Task: estimate the r²SCAN+rVV10 result for rhombohedral CrAlGeSe5 in R3m (remark: the magnetic order is undecided).
Answer: highest magnetic moment on any atom 2.91 Bohr magnetons, saturation magnetisation μ_0M_s 0.19 T, absolute spin polarisation at the Fermi level 58 % and lowest energy among non-FM spin configurations, referenced to FM 0.0 meV per magnetic atom

Task: estimate the r2SCAN result for orthorhombic Sc4B3Bi in Cmmm (remark: the magnetic order is undecided).
Answer: highest magnetic moment on any atom 0.18 Bohr magnetons, saturation magnetisation μ_0M_s 0.09 T and absolute spin polarisation at the Fermi level 14 %

Q: What does r2SCAN give for cubic FeMn2Nb3C in Fd-3m?
A: The highest magnetic moment on any atom is 2.68 Bohr magnetons, the saturation magnetisation μ_0M_s is 0.71 T, the absolute spin polarisation at the Fermi level is 22 % and the lowest energy among non-FM spin configurations, referenced to FM is 17 meV per magnetic atom.

Q: What does r²SCAN+rVV10 give for Cr2RuSb6 in Pnnm?
A: The highest magnetic moment on any atom is 2.97 Bohr magnetons, the saturation magnetisation μ_0M_s is 0.00 T, the absolute spin polarisation at the Fermi level is 0.00 % and the lowest energy among non-FM spin configurations, referenced to FM is -76 meV per magnetic atom.

Q: What does r2SCAN give for ScTiCoPd4Pt in P4/mmm?
A: The highest magnetic moment on any atom is 1.83 Bohr magnetons, the saturation magnetisation μ_0M_s is 0.14 T, the absolute spin polarisation at the Fermi level is 76 % and the lowest energy among non-FM spin configurations, referenced to FM is 26 meV per magnetic atom.

Q: What does r²SCAN+rVV10 give for rhombohedral TaY2S5 in R-3m (remark: the magnetic order is undecided)?
A: The highest magnetic moment on any atom is 0.59 Bohr magnetons, the saturation magnetisation μ_0M_s is 0.06 T, the absolute spin polarisation at the Fermi level is 100 % and the lowest energy among non-FM spin configurations, referenced to FM is 0.0 meV per magnetic atom.

Task: estimate the r²SCAN+rVV10 result for monoclinic MnGeS3 in C2/c.
Answer: highest magnetic moment on any atom 4.26 Bohr magnetons, saturation magnetisation μ_0M_s 0.00 T and lowest energy among non-FM spin configurations, referenced to FM -33 meV per magnetic atom

Q: What does r2SCAN give for monoclinic Zr2Mn2Y2CaNaO12 in Cc?
A: The highest magnetic moment on any atom is 3.14 Bohr magnetons, the saturation magnetisation μ_0M_s is 0.35 T and the lowest energy among non-FM spin configurations, referenced to FM is 3 meV per magnetic atom.

Task: estimate the r2SCAN result for SrV3NSe4 in Cmc21 (remark: the magnetic order is undecided).
Answer: highest magnetic moment on any atom 1.62 Bohr magnetons, saturation magnetisation μ_0M_s 0.04 T, absolute spin polarisation at the Fermi level 35 % and lowest energy among non-FM spin configurations, referenced to FM -90 meV per magnetic atom

Task: estimate the r2SCAN result for tetragonal GaFe2Ge in I4/mmm.
Answer: highest magnetic moment on any atom 2.49 Bohr magnetons, saturation magnetisation μ_0M_s 0.00 T, absolute spin polarisation at the Fermi level 0.00 % and lowest energy among non-FM spin configurations, referenced to FM -154 meV per magnetic atom

Q: What does r²SCAN+rVV10 give for rhombohedral MnPo2 in R-3m?
A: The highest magnetic moment on any atom is 3.84 Bohr magnetons, the saturation magnetisation μ_0M_s is 0.43 T, the absolute spin polarisation at the Fermi level is 62 % and the lowest energy among non-FM spin configurations, referenced to FM is 35 meV per magnetic atom.

Task: estimate the r2SCAN result for monoclinic CdRu3W3 in Cm (remark: the magnetic order is undecided).
Answer: highest magnetic moment on any atom 0.33 Bohr magnetons, saturation magnetisation μ_0M_s 0.01 T, absolute spin polarisation at the Fermi level 1 % and lowest energy among non-FM spin configurations, referenced to FM 0.0 meV per magnetic atom

Task: estimate the r²SCAN+U result for FeF3 in P63/m.
Answer: highest magnetic moment on any atom 4.08 Bohr magnetons, saturation magnetisation μ_0M_s 0.36 T and lowest energy among non-FM spin configurations, referenced to FM -87 meV per magnetic atom
Measurements on FeF3 (R-3c) find a saturation magnetisation of 0.004 T (300 K, weak ferromagnetic moment). Measurements on FeF3 (pyrochlore, Fd-3m) find an ordered moment of 3.32 μB (for Fe, neutron diffraction).

Q: What does r2SCAN give for trigonal Sn2RhCr in P-3m1?
A: The highest magnetic moment on any atom is 3.61 Bohr magnetons, the saturation magnetisation μ_0M_s is 0.00 T, the absolute spin polarisation at the Fermi level is 0.00 % and the lowest energy among non-FM spin configurations, referenced to FM is -41 meV per magnetic atom.

Task: estimate the r²SCAN+U result for spinel Cu2GeO4 in I4_1/amd.
Answer: highest magnetic moment on any atom 0.71 Bohr magnetons, saturation magnetisation μ_0M_s 0.00 T and lowest energy among non-FM spin configurations, referenced to FM -12.8 meV per magnetic atom
When it is measured, the ordered moment is 0.89 μB (for Cu, 2 K, neutron powder diffraction).

Q: What does r²SCAN+U give for monoclinic InNiTlI6 in C2/c?
A: The highest magnetic moment on any atom is 1.56 Bohr magnetons, the saturation magnetisation μ_0M_s is 0.00 T and the lowest energy among non-FM spin configurations, referenced to FM is -2 meV per magnetic atom.

Task: estimate the r2SCAN result for tetragonal Zr5B3 in I4/mcm.
Answer: highest magnetic moment on any atom 0.63 Bohr magnetons, saturation magnetisation μ_0M_s 0.24 T and absolute spin polarisation at the Fermi level 33 %

Q: What does r²SCAN+U+rVV10 give for orthorhombic AlNi2BiO6 in Pnma?
A: The highest magnetic moment on any atom is 1.67 Bohr magnetons, the saturation magnetisation μ_0M_s is 0.00 T and the lowest energy among non-FM spin configurations, referenced to FM is -16 meV per magnetic atom.

Task: estimate the r2SCAN result for orthorhombic Co2FeB in Pnma.
Answer: highest magnetic moment on any atom 2.79 Bohr magnetons, saturation magnetisation μ_0M_s 1.70 T and absolute spin polarisation at the Fermi level 55 %

Q: What does r2SCAN give for cubic NiBaTe3 in Pm-3m (remark: the magnetic order is undecided)?
A: The highest magnetic moment on any atom is 0.20 Bohr magnetons, the saturation magnetisation μ_0M_s is 0.00 T, the absolute spin polarisation at the Fermi level is 0.00 % and the lowest energy among non-FM spin configurations, referenced to FM is 0.0 meV per magnetic atom.

Q: What does r2SCAN give for tetragonal CuBiBaF7 in P4/nmm?
A: The highest magnetic moment on any atom is 0.76 Bohr magnetons, the saturation magnetisation μ_0M_s is 0.00 T and the lowest energy among non-FM spin configurations, referenced to FM is -1 meV per magnetic atom.

Task: estimate the r²SCAN+U result for orthorhombic MnCuGeO4 in Pnma.
Answer: highest magnetic moment on any atom 4.17 Bohr magnetons, saturation magnetisation μ_0M_s 0.00 T and lowest energy among non-FM spin configurations, referenced to FM -60 meV per magnetic atom

Task: estimate the r2SCAN result for Co2BeZn in P-6m2 (remark: the magnetic order is undecided).
Answer: highest magnetic moment on any atom 1.76 Bohr magnetons, saturation magnetisation μ_0M_s 0.00 T, absolute spin polarisation at the Fermi level 0.00 % and lowest energy among non-FM spin configurations, referenced to FM -1 meV per magnetic atom

Task: estimate the r²SCAN+rVV10 result for Ni2MoS5 in P3m1 (remark: the magnetic order is undecided).
Answer: highest magnetic moment on any atom 0.83 Bohr magnetons, saturation magnetisation μ_0M_s 0.03 T, absolute spin polarisation at the Fermi level 24 % and lowest energy among non-FM spin configurations, referenced to FM 0.0 meV per magnetic atom

Task: estimate the r2SCAN result for orthorhombic CoSrN in Cmcm.
Answer: highest magnetic moment on any atom 1.51 Bohr magnetons, saturation magnetisation μ_0M_s 0.00 T and lowest energy among non-FM spin configurations, referenced to FM -5 meV per magnetic atom

Q: What does r²SCAN+U give for monoclinic VOF in P2_1?
A: The highest magnetic moment on any atom is 1.48 Bohr magnetons, the saturation magnetisation μ_0M_s is 0.00 T and the lowest energy among non-FM spin configurations, referenced to FM is -55 meV per magnetic atom.

Task: estimate the r²SCAN+U result for orthorhombic TiInF4 in Pna2_1.
Answer: highest magnetic moment on any atom 0.70 Bohr magnetons, saturation magnetisation μ_0M_s 0.00 T and lowest energy among non-FM spin configurations, referenced to FM -1 meV per magnetic atom

Task: estimate the r²SCAN+U result for Cu8Cr4Ge7O24 in P2/m.
Answer: highest magnetic moment on any atom 2.42 Bohr magnetons, saturation magnetisation μ_0M_s 0.00 T and lowest energy among non-FM spin configurations, referenced to FM -31 meV per magnetic atom

Q: What does r2SCAN give for tetragonal Ga2Ir2OsMn7 in I-4m2?
A: The highest magnetic moment on any atom is 3.75 Bohr magnetons, the saturation magnetisation μ_0M_s is 0.25 T, the absolute spin polarisation at the Fermi level is 22 % and the lowest energy among non-FM spin configurations, referenced to FM is -232 meV per magnetic atom.

Q: What does r2SCAN give for hexagonal PdCrGe in P-62m?
A: The highest magnetic moment on any atom is 3.51 Bohr magnetons, the saturation magnetisation μ_0M_s is 0.00 T, the absolute spin polarisation at the Fermi level is 0.00 % and the lowest energy among non-FM spin configurations, referenced to FM is -57 meV per magnetic atom.

Q: What does r2SCAN give for CuMgMnPtSe4 in P-4m2?
A: The highest magnetic moment on any atom is 4.18 Bohr magnetons, the saturation magnetisation μ_0M_s is 0.00 T, the absolute spin polarisation at the Fermi level is 0.00 % and the lowest energy among non-FM spin configurations, referenced to FM is -9 meV per magnetic atom.

Q: What does r2SCAN give for Y3Ni6N in Immm (remark: the magnetic order is undecided)?
A: The highest magnetic moment on any atom is 0.24 Bohr magnetons, the saturation magnetisation μ_0M_s is 0.07 T, the absolute spin polarisation at the Fermi level is 19 % and the lowest energy among non-FM spin configurations, referenced to FM is 0.0 meV per magnetic atom.